Computed values

DFT-r2SCAN run on CdHf4Mg3Pd6 (Pm) (remark: doubtful: the average over energy may be far from the value at the Fermi level itself, and can even change the other way) finished: density of states within about 0.4 eV of the Fermi level = 0.590 states/eV per atom
r²SCAN+D3(BJ) run on C20H20F6O4PS12 (P-1), +1.5% uniaxial deformation along [010], cell otherwise fixed finished: density of states within about 0.4 eV of the Fermi level = 0.068 states/eV per atom
vdW-DF-C09 run on Nb3Se8Zr (R-3m), (0001)-plane biaxial strain: -2.4% finished: density of states within about 0.4 eV of the Fermi level = 0.514 states/eV per atom
vdW-DF-cx run on Hf3S5Se5Ti2 (Cm), (010)-plane biaxial strain: -3% finished: density of states within about 0.4 eV of the Fermi level = 0.229 states/eV per atom
r²SCAN+rVV10 run on MnNi12Pt3 (P4/mmm) finished: density of states within about 0.4 eV of the Fermi level = 0.983 states/eV per atom, spin polarisation near the Fermi level = -65.15 %, largest spin moment on one atom = 3.670 μB
DFT-PBEsol run on Al7Cu4Ni2Sn (Pm) finished: density of states within about 0.4 eV of the Fermi level = 0.302 states/eV per atom
DFT-HSE06 run on MnTiSb2 (P-3m1), spins 120° spiral finished: density of states within about 0.4 eV of the Fermi level = 0.375 states/eV per atom, largest spin moment on one atom = 3.900 μB
PBEsol+SOC run on BiIrLaO6 (P-31c) (remark: doubtful: the average over energy may be far from the value at the Fermi level itself, and can even change the other way) finished: density of states within about 0.4 eV of the Fermi level = 0.398 states/eV per atom
DFT-r2SCAN run on Fe2GeNi9 (P4/mmm) finished: density of states within about 0.4 eV of the Fermi level = 0.577 states/eV per atom, spin polarisation near the Fermi level = -48.82 %, shear modulus (Hill average) = 104.2 GPa, Young's modulus (Hill average) = 268.6 GPa, elastic constant C11 = 305.0 GPa, elastic constant C12 = 168.8 GPa
HSE03 run on Ca3Ga2Ru2Sr (Cm), under +3.38% shear between [010] and [100] finished: density of states within about 0.4 eV of the Fermi level = 0.586 states/eV per atom, energy relative to the unstrained cell = 1.725 meV/atom, shear stress = 0.541 GPa
DFT-r2SCAN run on FeMn5Ni8Pt2 (P-1), (001)-plane biaxial strain: -3% finished: density of states within about 0.4 eV of the Fermi level = 0.550 states/eV per atom, spin polarisation near the Fermi level = -35.66 %, largest spin moment on one atom = 3.723 μB
DFT-PBEsol run on CoMo2NiSi2 (F-43m) finished: density of states within about 0.4 eV of the Fermi level = 1.178 states/eV per atom
optB88-vdW run on Re2S2Se2Te2W (P3m1) finished: density of states within about 0.4 eV of the Fermi level = 0.543 states/eV per atom
HISS run on Cu3Ta13 (Amm2), in the Cu3Mo13 lattice finished: density of states within about 0.4 eV of the Fermi level = 0.600 states/eV per atom
DFT-HSE06 run on Ti4CoNiAl5 (Pm) finished: density of states within about 0.4 eV of the Fermi level = 0.384 states/eV per atom
TM run on S4Se2Sn2W (P-1), ordered variant in C2/m finished: density of states within about 0.4 eV of the Fermi level = 0.422 states/eV per atom
BEEF-vdW run on NiPd3Sb6Sn2 (R-3), (10-10)-plane biaxial strain: +1% finished: density of states within about 0.4 eV of the Fermi level = 0.439 states/eV per atom
DFT-r2SCAN run on MoN2Zn (P3m1) finished: density of states within about 0.4 eV of the Fermi level = 0.467 states/eV per atom, energy relative to the P63/mmc order = 466.3 meV/atom
DFT-r2SCAN run on Nb15Ti (Pm-3m), (110)-plane biaxial strain: +1.6% finished: density of states within about 0.4 eV of the Fermi level = 1.390 states/eV per atom, energy relative to the unstrained cell = 3.794 meV/atom, mean in-plane stress, positive in tension = 1.334 GPa
HISS run on Ga2Y9Zn (Cmmm) finished: density of states within about 0.4 eV of the Fermi level = 0.826 states/eV per atom
SCAN run on AlCo8Nb2Ta (R3m) finished: density of states within about 0.4 eV of the Fermi level = 0.906 states/eV per atom, spin polarisation near the Fermi level = -2.77 %, largest spin moment on one atom = 1.311 μB
DFT (LDA) run on InO8Zn6 (Fm-3m), in the Cu6InO8 lattice (remark: doubtful: the average over energy may be far from the value at the Fermi level itself, and can even change the other way) finished: density of states within about 0.4 eV of the Fermi level = 0.298 states/eV per atom
DFT-HSE06 run on AgEu (Pnma) finished: density of states within about 0.4 eV of the Fermi level = 0.507 states/eV per atom, spin polarisation near the Fermi level = 15.48 %, shear modulus (Hill average) = 14.81 GPa, Young's modulus (Hill average) = 37.80 GPa, largest spin moment on one atom = 7.059 μB, Poisson's ratio (Hill average) = 0.276
HSE06+D3(BJ) run on Pt3PdSe8 (R-3m) finished: density of states within about 0.4 eV of the Fermi level = 0.065 states/eV per atom
optPBE-vdW run on La3Ni2Sn7 (Cmmm), -2.4% uniaxial deformation along [010], cell otherwise fixed finished: density of states within about 0.4 eV of the Fermi level = 0.445 states/eV per atom
DFT-PBEsol run on TiW2Mo4Al (R3m), -1% uniaxial strain along [0001] finished: density of states within about 0.4 eV of the Fermi level = 0.814 states/eV per atom, energy relative to the unstrained cell = 1.431 meV/atom, uniaxial stress, positive in tension = -2.824 GPa
DFT-PBEsol run on Ag2Al9Cu4 (C2/m), +0.75% axial strain in the [010] direction finished: density of states within about 0.4 eV of the Fermi level = 0.325 states/eV per atom, energy relative to the unstrained cell = 0.332 meV/atom, uniaxial stress, positive in tension = 0.913 GPa
DFT-PBEsol run on Ni8Zr5Ti3 (I4/mmm), +1.5% shear strain between [100] and [001] finished: density of states within about 0.4 eV of the Fermi level = 1.137 states/eV per atom, energy relative to the unstrained cell = 0.347 meV/atom, shear stress = 0.497 GPa
DFT (LDA) run on IrSiU (Pnma), (001)-plane biaxial strain: +1.5% finished: density of states within about 0.4 eV of the Fermi level = 1.861 states/eV per atom, spin polarisation near the Fermi level = 37.19 %, largest spin moment on one atom = 0.910 μB
DFT (LDA) run on FeO (P63/mmc), spins 120° spiral finished: density of states within about 0.4 eV of the Fermi level = 1.059 states/eV per atom, largest spin moment on one atom = 3.313 μB, energy relative to the parallel start = 81.82 meV per Fe atom; vs expt.: FeO (Fm-3m): ordered moment 4.03 μB (for Fe, for the composition Fe₀.₉₉O, at 8 K, by neutron diffraction, on a powder)
optB88-vdW run on Pb2S5Se3W2 (P3m1), in the W2Sn2S5Se3 lattice (remark: doubtful: a control may not isolate what it is meant to, or may not be quite as described) finished: density of states within about 0.4 eV of the Fermi level = 0.557 states/eV per atom
AM05 run on NbPt4Ta (P-3m1) finished: density of states within about 0.4 eV of the Fermi level = 1.062 states/eV per atom